CoGa2Se4 (I-42m), +0.75% biaxial strain in the (001) plane by HSE06 => net spin moment 0.0 Bohr magnetons per atom
AlFeO₂Sr₆ (Fm-3m, cubic) by BEEF-vdW => net spin moment 0.1 Bohr magnetons per atom
BiS₂Ti (P-6m2, hexagonal), +3.6% shear strain between [11-20] and [0001] by HSE06 => net spin moment 0.2 Bohr magnetons per atom
Gd₂O₂S (P-3m1, trigonal), on the lattice of Er2O2S by HSE06 => net spin moment 2.8 Bohr magnetons per atom
cubic spinel MgO₄V₂, +1% biaxial strain in the (001) plane by r2SCAN (remark: not the ground state) => net spin moment 0.6 Bohr magnetons per atom
CrMn₂Sn (F-43m, cubic) by HSE06 => net spin moment 3.3 Bohr magnetons per atom
Fe₂MgO₃ (C2/m, monoclinic), at 3 GPa by N12 (remark: not the ground state) => net spin moment 0.0 Bohr magnetons per atom
SrVF6 (R-3m), +2% biaxial strain in the (11-20) plane by PBEsol+SOC => net spin moment 0.1 Bohr magnetons per atom
Cr₃Rb₃S₄Se₂ (P1, triclinic) by LDA => net spin moment 0.8 Bohr magnetons per atom
InNi₃ (Pm-3m, cubic), +1% uniaxial strain along [110] by LDA => net spin moment 0.1 Bohr magnetons per atom
CsF₆Os (R-3, rhombohedral), -1.5% uniaxial strain along [1-100] by r2SCAN => net spin moment 0.4 Bohr magnetons per atom
BaMnSbSn (Cmcm, orthorhombic) by rMS-RPBEl => net spin moment 1.0 Bohr magnetons per atom
Al₂Fe₃Sn (P-3m1, trigonal) by LDA => net spin moment 0.2 Bohr magnetons per atom
perovskite FeO₃Sr by rSCAN => net spin moment 0.8 Bohr magnetons per atom; vs expt.: saturation moment per atom 0.7 μB (in a saturating field, 4 K, pulsed-field magnetization along [111])
CoFeSb (P4/nmm, tetragonal) by LDA => net spin moment 1.2 Bohr magnetons per atom
Ca₂DyS₃ (P-3m1, trigonal) by WC => net spin moment 0.7 Bohr magnetons per atom
AlMg₂Ti (F222, orthorhombic) by HSE06 => net spin moment 0.7 Bohr magnetons per atom
FePd₃Zn₂ (P4/mmm, tetragonal) by r²SCAN+SOC => net spin moment 0.6 Bohr magnetons per atom
CuNiRh (P3m1, trigonal) by PBEsol => net spin moment 0.4 Bohr magnetons per atom
RuCoPbO6 (P312), at 8 GPa by v2-sregTM => net spin moment 0.3 Bohr magnetons per atom
Br₂GdI (Cmcm, orthorhombic) by HSE06 => net spin moment 1.8 Bohr magnetons per atom
NiO (Fm-3m) by r²SCAN+rVV10 (remark: not the ground state) => net spin moment 1.0 Bohr magnetons per atom
NbNiCuIn (F-43m), on the lattice of HfNiCuIn by r2SCAN => net spin moment 0.0 Bohr magnetons per atom
F₆LiRu (P312, trigonal) by LDA => net spin moment 0.4 Bohr magnetons per atom
CrCu5 (Cmmm) by LDA (remark: not the ground state) => net spin moment 0.6 Bohr magnetons per atom
ordered MnCd₀.₅Zn₀.₅O₂ (I-42m, tetragonal) by PBEsol (remark: not the ground state) => net spin moment 1.2 Bohr magnetons per atom
rutile-type CrO₂ by LDA (remark: not the ground state) => net spin moment 0.0 Bohr magnetons per atom; vs expt.: saturation moment per atom 0.653 μB (powder)
BaLaMnO₄ (I4mm, tetragonal) by r2SCAN => net spin moment 0.6 Bohr magnetons per atom
VPtTe4 (P-3m1) by r²SCAN+SOC => net spin moment 0.3 Bohr magnetons per atom
MoRe₂S₄Se₂ (P-6m2, hexagonal) by r²SCAN+D3(BJ) => net spin moment 0.2 Bohr magnetons per atom
VZnGa2 (P4/mmm) by AM05 => net spin moment 0.1 Bohr magnetons per atom
Ti₂VW (Fm-3m, cubic) by r2SCAN => net spin moment 0.8 Bohr magnetons per atom